Calculated properties

We ran r²SCAN on Ce1 Ga1 O3 [R$\bar{3}$c] and found that its net magnetic moment is 0.2 μB/atom.
When Mn3 Pd5 [P4/mmm] (spins alternating (110) planes) is calculated with GGA-PBEsol, the net magnetic moment is 0.0 μB/atom.
When Ba4 O12 Ru2 Ta1 Zr1 [R$\bar{3}$m] (-1% biaxial strain in the (0001) plane) is calculated with r²SCAN, the net magnetic moment is 0.1 μB/atom.
Experimentally, unstrained MnCo2Ge (Fm-3m) has a saturation moment per atom of 1.232 μB. We ran r²SCAN on Heusler MnCo$_{2}$Ge (+3% biaxial strain in the (001) plane) and found that its net magnetic moment is 1.3 μB/atom.
We ran GGA-PBEsol on Fe4 Re1 Y1 [F$\bar{4}$3m] and found that its net magnetic moment is 1.2 μB/atom.
When Cs2 I6 Na1 V1 [P$\bar{3}$m1] is calculated with MS2, the net magnetic moment is 0.2 μB/atom.
When Mn1 S6 Y2 Zr1 [R3] (spins up-up-down) is calculated with PBEsol+U, the net magnetic moment is 0.2 μB/atom.
When S8 V1 W3 [P$\bar{6}$m2] is calculated with LDA (VWN), the net magnetic moment is 0.0 μB/atom.
When As1 B1 Mn1 O1 [Pmc2$_{1}$] (at 12 GPa) is calculated with r²SCAN, the net magnetic moment is 0.0 μB/atom.
When beta-Cu$_{2}$As$_{2}$O$_{7}$ (-1.6% uniaxial strain along [001]) is calculated with GGA-PBEsol, the net magnetic moment is 0.2 μB/atom.
When PuTl3 [Pm-3m] (+1.5% biaxial strain in the (111) plane) is calculated with HSE, the net magnetic moment is 0.0 μB/atom.
We ran r²SCAN on V1 Zn3 [P6$_{3}$/mmc] and found that its net magnetic moment is 0.0 μB/atom.
When Co1 Mn1 Ni2 [Pmmm] is calculated with DFT-LDA, the net magnetic moment is 0.0 μB/atom.
When MnIrO4 [P21] is calculated with rVV10, the net magnetic moment is 0.4 μB/atom.
When Au6 Cd1 Mn1 [C2/m] is calculated with WC, the net magnetic moment is 0.5 μB/atom.
When Co1 N2 [P2$_{1}$/c] (on the lattice of IrN2) is calculated with GGA-PBEsol, the net magnetic moment is 0.2 μB/atom.
We ran rMS-RPBEl on MnRhAu [P4/nmm] and found that its net magnetic moment is 1.3 μB/atom.
In experiments on As1 Mn1 (NiAs type, P63/mmc), the saturation moment per atom is 1.7 μB (extrapolated to 0 K, magnetization). We ran HSEsol on As1 Mn1 [Pnma] and found that its net magnetic moment is 1.5 μB/atom.
We ran r²SCAN on Zr2RhCo [R-3m] and found that its net magnetic moment is 0.0 μB/atom.
When FeCu3 [I4/mmm] (on the lattice of FeIr3) is calculated with HSE, the net magnetic moment is 0.9 μB/atom.
When Ag2 Co8 Ni1 [C2/m] (on the lattice of Rh2Co8Ni) is calculated with HSE, the net magnetic moment is 1.5 μB/atom.
We ran HSE on Ga2 Ge1 Mn5 [I$\bar{4}$m2] (remark: not the ground state) and found that its net magnetic moment is 0.0 μB/atom.
When S2 Se2 Sn1 V1 [P$\bar{3}$m1] is calculated with rMS-RPBEl, the net magnetic moment is 0.2 μB/atom.
When FeRu4In5 [P4/mmm] (at 5 GPa) is calculated with AM05, the net magnetic moment is 0.2 μB/atom.
We ran GGA-PBEsol on Au3 Ni4 [I4/mmm] and found that its net magnetic moment is 0.3 μB/atom.
When Co1 Hf1 Ni4 [F$\bar{4}$3m] is calculated with GGA-PBEsol, the net magnetic moment is 0.4 μB/atom.
When HfV2Te4 [Cm] is calculated with MVS, the net magnetic moment is 0.0 μB/atom.
Measurements on unstrained Gd1 Mn2 Si2 (tetragonal ThCr2Si2-type, I4/mmm) find a saturation moment per atom of 0.9 μB (5 K, vibrating sample magnetometry). When Gd1 Mn2 Si2 [I4/mmm] (-0.8% biaxial strain in the (001) plane) is calculated with r²SCAN, the net magnetic moment is 2.4 μB/atom.
We ran rev-vdW-DF2 on Pt1 S6 Ti1 V1 [Cm] (on the lattice of TiVPtSe6) and found that its net magnetic moment is 0.1 μB/atom.
As measured, Fe (fcc, Fm-3m) has a saturation moment per atom of 2.5 μB (film, metastable fcc, epitaxial, high-spin, lattice constant 3.65 A). We ran GGA-PBEsol on fcc Fe [Fm-3m] (-1.5% uniaxial strain along [110], other dimensions held) and found that its net magnetic moment is 0.4 μB/atom.
We ran rev-vdW-DF2 on Ge1 Mn1 O2 [Cmc2$_{1}$] (+2% biaxial strain in the (010) plane, other dimensions held) and found that its net magnetic moment is 0.0 μB/atom.
We ran rMS-RPBEl on Co2 Fe1 N1 Pt1 [P4/mmm] and found that its net magnetic moment is 1.3 μB/atom.